At the PET-MAD-S 1.6 (machine-learned potential) level, ScYN2 (space group P3m1) shows a Hill-averaged shear modulus G_H of 133.8 GPa, a Hill Young's modulus E_H of 315.5 GPa, a C11 of 333.6 GPa, a C12 of 77.94 GPa, a C13 of 73.11 GPa and a C33 of 358.7 GPa.
At the SevenNet-0 (machine-learned potential) level, ScGaInAs3 (space group P3m1) shows a Hill-averaged shear modulus G_H of 16.03 GPa, a Hill Young's modulus E_H of 43.45 GPa, a C11 of 70.59 GPa, a C12 of 40.03 GPa, a C13 of 35.75 GPa and a C33 of 85.93 GPa.
At the PET-MAD-S 1.6 (machine-learned potential) level, BiPd2La2 (space group P4/mbm) shows a Hill-averaged shear modulus G_H of 24.63 GPa, a Hill Young's modulus E_H of 65.39 GPa, a C11 of 95.95 GPa, a C12 of 43.07 GPa, a C13 of 46.74 GPa and a C33 of 105.6 GPa.
At the SevenNet-l3i5 (machine-learned potential) level, Pb3SSeTe (space group P3m1) shows a Hill-averaged shear modulus G_H of 21.48 GPa, a Hill Young's modulus E_H of 55.41 GPa, a C11 of 70.44 GPa, a C12 of 26.55 GPa, a C13 of 34.83 GPa and a C33 of 62.15 GPa.
When Mo (Im-3m) is measured, the shear modulus is 126.9 GPa (polycrystal, 97.3% dense, ultrasonic interferometry with X-ray diffraction to 12 GPa). When Mo (bcc, Im-3m) is measured, the Young's modulus is 324 GPa (298 K) and the Poisson's ratio is 0.293 (298 K). At the EAM (force field) level, face-centered cubic Mo (remark: doubtful: the cell is unstable against strain in DFT) shows a Hill-averaged shear modulus G_H of 53.41 GPa, a Hill Young's modulus E_H of 141.4 GPa, a C11 of 174.8 GPa, a C12 of 113.8 GPa, a C44 of 77.71 GPa and a Voigt-Reuss-Hill Poisson ratio ν_VRH of 0.324.
According to MACE-MPA-0 (machine-learned potential), Ba2FeTaO6 (space group P4/mmm) has a Hill-averaged shear modulus G_H of 80.88 GPa, a Hill Young's modulus E_H of 203.8 GPa, a C11 of 271.9 GPa, a C12 of 95.57 GPa, a C13 of 92.91 GPa and a C33 of 186.0 GPa.
At the PET-OMat-S (machine-learned potential) level, Pt3Cd3ZnSn (space group Pmm2) shows a Hill-averaged shear modulus G_H of 19.86 GPa and a Hill Young's modulus E_H of 54.84 GPa.
According to GFN1-xTB (tight binding), CuPt-ordered GaP0.5As0.5 has a Hill-averaged shear modulus G_H of 33.62 GPa, a Hill Young's modulus E_H of 85.59 GPa, a C11 of 113.8 GPa, a C12 of 42.67 GPa, a C13 of 33.53 GPa and a C33 of 119.0 GPa.
In experiments on CdS (P63mc), the shear modulus is 15 GPa, the Young's modulus is 45 GPa, the C11 is 84.31 GPa (B4 (α-ZnS type), 300 K), the C12 is 53.3 GPa (wurtzite) and the C13 is 45.67 GPa (hexagonal, single crystal, 298 K). At the GGA-PBE level, wurtzite CdS shows a Hill-averaged shear modulus G_H of 17.50 GPa, a Hill Young's modulus E_H of 47.37 GPa, a C11 of 78.87 GPa, a C12 of 45.05 GPa and a C13 of 37.71 GPa.
At the PET-OMAD-S (machine-learned potential) level, Al2InScN4 (space group I-4) shows a Hill-averaged shear modulus G_H of 65.27 GPa, a Hill Young's modulus E_H of 172.9 GPa, a C11 of 222.3 GPa, a C12 of 142.1 GPa, a C13 of 137.3 GPa and a C33 of 204.4 GPa.
According to PET-MAD-S 1.6 (machine-learned potential), Al2Y5N7 (space group R-3m) has a Hill-averaged shear modulus G_H of 96.95 GPa, a Hill Young's modulus E_H of 244.5 GPa, a C11 of 289.2 GPa, a C12 of 134.5 GPa, a C13 of 80.40 GPa and a C33 of 367.0 GPa.
According to SevenNet-l3i5 (machine-learned potential), SnHfSi2O8 (space group I-4m2) has a Hill-averaged shear modulus G_H of 90.68 GPa, a Hill Young's modulus E_H of 236.5 GPa, a C11 of 367.3 GPa, a C12 of 60.06 GPa, a C13 of 140.4 GPa and a C33 of 418.4 GPa.
At the PET-OMat-S (machine-learned potential) level, AlGaInSb3 (space group Pmm2) shows a Hill-averaged shear modulus G_H of 22.94 GPa, a Hill Young's modulus E_H of 58.22 GPa, a Voigt-Reuss-Hill Poisson ratio ν_VRH of 0.269, an empirical Vickers hardness estimate of 3.465 GPa, a polycrystalline P-wave velocity of 3.824 km/s and a transverse acoustic velocity v_T in polycrystalline form of 2.150 km/s.
According to PET-MAD-S 1.6 (machine-learned potential), Sn4WTi (space group Fdd2) has a Hill-averaged shear modulus G_H of 47.96 GPa, a Hill Young's modulus E_H of 122.2 GPa, a Voigt-Reuss-Hill Poisson ratio ν_VRH of 0.274, a polycrystalline P-wave velocity of 4.087 km/s, a transverse acoustic velocity v_T in polycrystalline form of 2.281 km/s and a θ_D from elastic constants of 273.1 K.
According to PET-OMat-S (machine-learned potential), SnPdAg2 (space group P4/nmm) has a Hill-averaged shear modulus G_H of 12.81 GPa, a Hill Young's modulus E_H of 36.59 GPa, a C11 of 119.1 GPa, a C12 of 57.15 GPa, a C13 of 85.31 GPa and a C33 of 84.86 GPa.
In experiments on Sn3N4 (γ, spinel, Fd-3m), the shear modulus is 64 GPa (nanoindentation). According to PET-MAD-S 1.6 (machine-learned potential), β-Sn3N4 has a Hill-averaged shear modulus G_H of 33.76 GPa, a Hill Young's modulus E_H of 92.27 GPa, a C11 of 149.6 GPa, a C12 of 104.6 GPa, a C13 of 71.06 GPa and a C33 of 256.9 GPa.
At the PET-OMat-S (machine-learned potential) level, CuCoGe2 (space group Pnnm) shows a Hill-averaged shear modulus G_H of 39.60 GPa and a Hill Young's modulus E_H of 107.5 GPa.
According to PET-OMat-S (machine-learned potential), MnNaAs (space group P4/nmm) has a Hill-averaged shear modulus G_H of 27.62 GPa, a Hill Young's modulus E_H of 67.28 GPa, a Voigt-Reuss-Hill Poisson ratio ν_VRH of 0.218, a polycrystalline P-wave velocity of 4.107 km/s, a transverse acoustic velocity v_T in polycrystalline form of 2.466 km/s and a θ_D from elastic constants of 306.4 K.
At the TPSS level, AlP (space group F-43m) (in the AlAs lattice) shows a Hill-averaged shear modulus G_H of 45.01 GPa, a Hill Young's modulus E_H of 104.1 GPa, a C11 of 95.64 GPa, a C12 of 27.98 GPa and a C44 of 54.49 GPa.
According to GGA-PBE, rock-salt LaN (space group Fm-3m) has a Hill-averaged shear modulus G_H of 70.89 GPa, a Hill Young's modulus E_H of 178.3 GPa, a C11 of 209.2 GPa, a C12 of 79.22 GPa, a C44 of 75.12 GPa and a Voigt-Reuss-Hill Poisson ratio ν_VRH of 0.258.
According to MACE-MPA-0 (machine-learned potential), PdPtGeSi (space group Pmn2_1) has a Hill-averaged shear modulus G_H of 50.41 GPa and a Hill Young's modulus E_H of 135.4 GPa.
According to PET-OMAD-S (machine-learned potential), Zn3S2Te (space group P3m1) has a Hill-averaged shear modulus G_H of 28.21 GPa, a Hill Young's modulus E_H of 73.68 GPa, a C11 of 108.3 GPa, a C12 of 42.96 GPa, a C13 of 36.45 GPa and a C33 of 121.8 GPa.
At the BLYP+D3 level, ordered Cd0.5Mg0.5Cl2 (space group C2/m) shows a Hill-averaged shear modulus G_H of 16.74 GPa and a Hill Young's modulus E_H of 43.36 GPa.
At the PET-OMat-S (machine-learned potential) level, Hf6C5N (space group C2/m) shows a Hill-averaged shear modulus G_H of 177.7 GPa and a Hill Young's modulus E_H of 427.6 GPa.